UP2O7 (Pna21): calculated and measured properties

Volume. Calculations give 13.18 Å³/atom with r²SCAN+U. Measurements give 13.00 Å³/atom (diffraction).